1. CaSiSeO6 (P312): MACE-MPA-0 (machine-learned potential) volume 11.5 Å³ per atom
2. BaAuSn (P6_3/mmc): r2SCAN+SOC volume 31.9 Å³ per atom
3. NbCoSi (R-3m): GGA-PBEsol volume 14.9 Å³ per atom
4. CsLiCdTe2 (I-4m2): MS-PBEl volume 35.9 Å³ per atom
5. CdAl4Sb3AsSe (Pm): MACE-MPA-0 (machine-learned potential) volume 28.4 Å³ per atom
6. Np2TaRh9 (P-3m1): LDA volume 14.7 Å³ per atom
7. Mn2Au10AlIn (I4/mmm): MACE-MPA-0 (machine-learned potential) volume 19.1 Å³ per atom
8. TaMoTe4 (Pmn2_1): r2SCAN+D3(BJ) volume 25.8 Å³ per atom
9. Nb2CSSe (P3m1): r2SCAN+D3(BJ) volume 16.5 Å³ per atom
10. Al4AsSb3 (I-42m): r²SCAN volume 27.7 Å³ per atom
11. Rb2PtTe2 (Immm): PET-OMat-S (machine-learned potential) volume 36.4 Å³ per atom
12. NiVO4 (C2/m): GGA-PBEsol (remark: doubtful) volume 10.7 Å³ per atom
13. Nb2VCr (Cmmm): MACE-MPA-0 (machine-learned potential) volume 15.4 Å³ per atom
14. YRhAu2 (I-4m2): r²SCAN volume 18.3 Å³ per atom
15. Ru4NiAl3Ge2 (C2/m): GGA-PBEsol volume 13.0 Å³ per atom
16. InGa3Al4Sb8 (C2): HSE volume 29.9 Å³ per atom
17. Ti2Co3Ir3 (R-3m): optB88-vdW volume 13.2 Å³ per atom
18. Pb4Sn2Mg2Te3S5 (P1): PET-OMAD-S (machine-learned potential) volume 26.9 Å³ per atom
19. MnFeSn4 (I422): PET-OMat-S (machine-learned potential) volume 19.4 Å³ per atom
20. La3PuBr12 (P-6): GGA-PBEsol volume 29.7 Å³ per atom
21. SrScAgSe3 (Cmcm): PET-OMat-S+D3(BJ) (machine-learned potential) volume 23.2 Å³ per atom
22. ZrNi6Sb (P4/mmm): GGA-PBEsol volume 12.5 Å³ per atom
23. CoAg (P3m1): MACE-MPA-0 (machine-learned potential) volume 14.8 Å³ per atom
24. Hf2NbVN4 (Cm): r²SCAN volume 10.9 Å³ per atom
25. Ti3Ru2Pt (P4/mmm): GGA-PBEsol volume 14.5 Å³ per atom
26. yttrium orthoaluminate (Pnma): MACE-MPA-0 (machine-learned potential) volume 10.5 Å³ per atom; vs experimental value: YAlO3 (P63/mmc): volume 12.34 Å³/atom (diffraction)
27. Ti2Ag2Cu2AlGa (P-4m2): PET-OMAD-S (machine-learned potential) volume 14.7 Å³ per atom
28. GaSn2Sb (I-42d): MACE-MPA-0 (machine-learned potential) volume 32.7 Å³ per atom
29. HfP2O6Cl2 (P-3m1): rev-vdW-DF2 volume 15.9 Å³ per atom
30. Sc4PTeS2 (Imma): PET-MAD-S 1.6 (machine-learned potential) volume 20.2 Å³ per atom
31. Ga6AsP4Sb (P1): GFN1-xTB (tight binding) volume 24.7 Å³ per atom
32. Sc4Sb3AsO12 (R3m): MACE-MPA-0+D3(BJ) (machine-learned potential) volume 14.9 Å³ per atom